Simulation summary

| Compound | Space group | Method | Remark | Result | experiment |
|---|---|---|---|---|---|
| BaCoF4 | Cmc21, #36 | HSEsol | in its own antiferromagnetic order | net magnetic moment μ 0.00 μB/atom | - |
| CaZn2P2 | P-3m1 | B3LYP | - | length of lattice vector a 4.088 angstrom; c 6.925 angstrom | a = 4.038, c = 6.836 Å (CaAl2Si2 type, X-ray diffraction) |
| LiIn | Fd-3m, #227 | optB88-vdW | - | length of lattice vector a 6.878 angstrom | a = 6.786 Å (NaTl type, 300 K) |
| beta-NaFeO2-type LiInS2 | - | vdW-DF3-opt2 | - | formation enthalpy -0.99 eV per atom | - |
| Ca2Mg5Si8O22(OH)2 | C2/m, #12 | r2SCAN | - | static dielectric constant 6.5 | static permittivity = 7.6 (tremolite) |
| C14 ScFe2 | - | r2SCAN0 | - | atomic volume 15.9 Å³ per atom | ScFe2 (Fd-3m): volume = 14.53 Å³/atom (diffraction) |
| Ba2In2Se5 | Pbca | LDA | - | atomic volume 28.9 Å³ per atom | volume = 30.57 Å³/atom (diffraction) |
| Sr2PbO4-type Cd2SnO4 | - | vdW-DF2 | - | length of lattice vector a 5.740 angstrom; lattice parameter b 10.331 angstrom; c 3.303 angstrom | a = 5.546, b = 9.888, c = 3.193 Å (diffraction, on the paper's own axes) |
| K3NaSn3Se8 | P4/nbm, #125 | MS2 | - | length of lattice vector a 8.199 angstrom; c 13.818 angstrom | - |
| ZrSeS | P3m1, #156 | SCAN | - | formation enthalpy -1.67 eV per atom | - |
| Si2ON2 | Cmc21, #36 | RPBE | - | atomic volume 12.4 Å³ per atom | volume = 11.76 Å³/atom (diffraction) |
| gamma-Ni31Si12 | - | revTPSS | - | formation enthalpy -0.55 eV per atom | formation enthalpy = -1850 kJ/mol |
| Fe2BP3O12 | P63/m | rev-vdW-DF2 | - | atomic volume 11.6 Å³ per atom | volume = 11.49 Å³/atom (293 K, diffraction) |
| cubic Laves phase GdFe2 | - | HSEsol | - | length of lattice vector a 7.398 angstrom | a = 7.43 Å (MgCu2 type, powder, X-ray diffraction) |
| Ti2CS | P63/mmc, #194 | PBE0 | - | ΘD 777 K | Debye temperature = 765 K (hexagonal 211 MAX phase, ceramic, calorimetric, specific heat) |
| monoclinic WO3 | P21/c | HSE06 | - | calculated bandgap energy 2.69 eV | band gap = 2.8 eV (n-type) |
| kotoite-type Mg3(BO3)2 | - | revPBE | - | formation enthalpy -2.50 eV per atom | - |
| rock-salt SrSe | Fm-3m | rev-vdW-DF2 | - | calculated minimum direct band gap 2.72 eV | smallest direct gap = 4.47 eV (single crystal, optical spectra) |
| V | Im-3m, #229 | LAK | - | atomic volume 14.6 Å³ per atom | volume = 13.88 Å³/atom (diffraction) |
| calcite CaCO3 | R-3c, #167 | SCAN | - | C33 90.6 GPa; C44 32.8 GPa; C66 43.8 GPa | C33 = 84 GPa (calcite), C44 = 33.5 GPa (calcite), C66 = 43.3 GPa (calcite, single crystal) |
| Ruddlesden-Popper Ba2ZrS4 | - | HSE06 | - | formation enthalpy -2.13 eV per atom | - |
| zabuyelite (Li2CO3) | C2/c, #15 | r2SCAN0 | - | ε∞ 2.25 | - |
| zircon DyVO4 | - | optB88-vdW | - | polycrystalline shear modulus G 51.6 GPa; polycrystalline Young's modulus E 138 GPa; aggregate Poisson's ratio 0.335; C11 256 GPa; C12 49.6 GPa; C13 85.9 GPa | C11 = 242 GPa, C12 = 50 GPa |
| C15 ZrZn2 | Fd-3m | revTPSS | - | net magnetic moment μ 0.27 μB/atom | saturation moment per atom = 0.04 μB (0 K, sample A) |
| K2Mg(CO3)2 | R-3m, #166 | r2SCAN0 | - | calculated minimum direct band gap 7.56 eV | - |
| InI | Cmcm, #63 | PBEsol | - | formation enthalpy -0.43 eV per atom | formation enthalpy = -116.4 kJ/mol (298 K) |
| brown phase BaNd2CuO5 | - | r2SCAN, with HSE06's ε∞ | - | static dielectric constant 20.6 | static permittivity = 22.1 (ceramic, microwave frequency) |
| clathrate-I Ba4Au3Ge20 | - | rev-vdW-DF2 | - | length of lattice vector a 10.886 angstrom | a = 10.797 Å (clathrate type I, 298 K) |
| W18O49 | P2/m, #10 | optB86b-vdW | - | length of lattice vector a 14.100 angstrom; lattice parameter b 3.803 angstrom; c 17.780 angstrom; unit-cell angle β 110.58 deg | a = 18.329, b = 3.784, c = 14.037 Å (polycrystal, powder X-ray diffraction, on the paper's own axes) |
| B2 HfCo | Pm-3m | BEEF-vdW | - | net magnetic moment μ 0.47 μB/atom | - |
| antifluorite Na2S | - | r2SCAN | - | formation enthalpy -1.27 eV per atom | formation enthalpy = -1.26 eV/atom (298 K, thermochemical tables) |
| Cr5B3 | I4/mcm, #140 | r2SCAN+rVV10 | - | length of lattice vector a 5.401 angstrom; c 9.845 angstrom | a = 5.46, c = 10.64 Å (diffraction) |